Simulation summary

Formula, Space group, System, experiment, Theory, Calculated energy band gap [eV]
monoclinic Ag2CO3, -, -, band gap = 2.5 eV (monoclinic), GW (G₀W₀@PBE), 1.73
t-HfO2, -, -, HfO2 (phase not stated): band gap = 5.6 eV, GLLB-SC, 7.82
BiSb3Te6, #160, [1-100] axis strained uniaxially by +1%, "unstrained BiSb3Te6 (alloy, R-3m): band gap = 0.17 eV (FTIR absorption edge)", PBE+D3(BJ), 0.00
SnHfO4, #65, "uniaxially strained by +3% along [100], zero transverse strain", -, GW (G₀W₀@PBE), 3.34